Calculated properties

1. Ho8Cr7O28(NO4) (I222): r2SCAN+U K_0 141 GPa
2. ThCr2Si2C (#123): LDA K_0 209 GPa
3. ThZn12 intermetallic (#139): r²SCAN K_0 99 GPa
4. Nb2Se3 (niobium selenide) (#11): r2SCAN+rVV10 K_0 81 GPa
5. rhombohedral Sb2Te3 (R-3m): r2SCAN+rVV10 K_0 31 GPa [lab value: bulk modulus = 30.2 GPa (powder, high-pressure X-ray diffraction)]
6. Zr3S (zirconium sulfide) (#86): r2SCAN+rVV10 K_0 129 GPa
7. Zr3C (zirconium carbide) (#166): GGA-PBEsol K_0 114 GPa
8. lead metaniobate (#12): r²SCAN K_0 97 GPa